Experimentally, HgS (P3121) has a band gap of 2.1 eV (red form). HISS+SOC predicts that HgS in P63mc has a computed band gap of 0.78 eV. DFT-HSE06 predicts that BaSr3Mg2As2P2 in Cm has a computed band gap of 1.74 eV. DFT-HSE06 gives Mn2CrSn in F-43m a computed band gap of 0.00 eV. HSEsol gives SrHg3Ga intermetallic in I4mm (-0.75% uniaxial strain along [100]) a computed band gap of 0.00 eV. DFT-HSE06 gives Ba3SrGa4Si4 (barium strontium gallium silicide) in P-6m2 (-2.25% uniaxial strain along [0001]) a computed band gap of 0.00 eV. In the lab, NiO (R-3m) shows a band gap of 4.0 eV (powder, O K-edge x-ray emission and absorption). DFT (LDA) predicts that NiO in R-3m has a computed band gap of 0.60 eV. HSE12s predicts that MgPtPd2 intermetallic in P4/mmm (+1% biaxial strain in the (001) plane) has a computed band gap of 0.00 eV. TM gives NaBC in P63/mmc (+1.5% biaxial strain in the (0001) plane) a computed band gap of 1.13 eV. r2SCAN+rVV10 predicts that PbCdS2 (lead cadmium sulfide) in P3m1 (on the lattice of PbCdSe2) has a computed band gap of 1.64 eV. DFT-HSE06 gives RbNbSe3 (rubidium niobium selenide) in Cmc2_1 (on the lattice of RbNbS3) a computed band gap of 0.00 eV. Measurements on unstrained CdS (β, zincblende, F-43m) find a band gap of 2.5 eV. PBEsol+D3(BJ) gives hawleyite (CdS) (+4.5% shear strain between [110] and [001]) a computed band gap of 0.84 eV. DFT (LDA) gives Cd3N2 (cadmium nitride) in R-3c a computed band gap of 0.00 eV. DFT-HSE06 predicts that MoZr2TiN4 (molybdenum zirconium titanium nitride) in Cmmm has a computed band gap of 0.00 eV. HSE06+D3(BJ) predicts that Ti2SSe3 in Pm has a computed band gap of 0.00 eV. DFT (LDA) predicts that Sr2IrNi2 in Immm has a computed band gap of 0.00 eV. DFT-r2SCAN predicts that Pt3In4 intermetallic in Cmmm has a computed band gap of 0.00 eV. Measurements on unstrained GeSe (orthorhombic, Pnma) find a band gap of 1.1 eV (indirect). sX-LDA gives GeSe in P3m1 (on the lattice of GeS) a computed band gap of 0.00 eV. DFT-HSE06 predicts that TiCu7 in Fm-3m has a computed band gap of 0.00 eV. DFT-PBEsol predicts that NaLiSrSe2 in P3m1 has a computed band gap of 2.65 eV. DFT (LDA) predicts that SnPbGe10 in Cm has a computed band gap of 0.00 eV. HSE06+D3(BJ) gives Al2NP in R3m (-1.2% biaxial strain in the (0001) plane) a computed band gap of 0.20 eV. HISS+SOC predicts that Sc3InO (scandium indium oxide) in Pm-3m has a computed band gap of 0.00 eV. HISS gives CdPb4SSe4 in I-4m2 a computed band gap of 1.17 eV. DD-r2SCANH predicts that GaAl2As2Sb in I-4m2 (+0.75% uniaxial strain along [100]) has a computed band gap of 1.64 eV.